Simulation summary

crystal; space group; experiment; theory; calculated band gap [eV]
PdAu6Sn; P-6m2, #187; -; hybrid DFT (HSE06); 0.00
SrBiS2F; P4/nmm; band gap 1.07 eV (tetragonal layered, powder, optical absorption); hybrid DFT (HSE06); 1.22
CaAg2SnSe4; I222, #23; -; hybrid DFT (HSE06); 0.77
MnIn2CrO6; P1, #1; -; r2SCAN+U; 1.15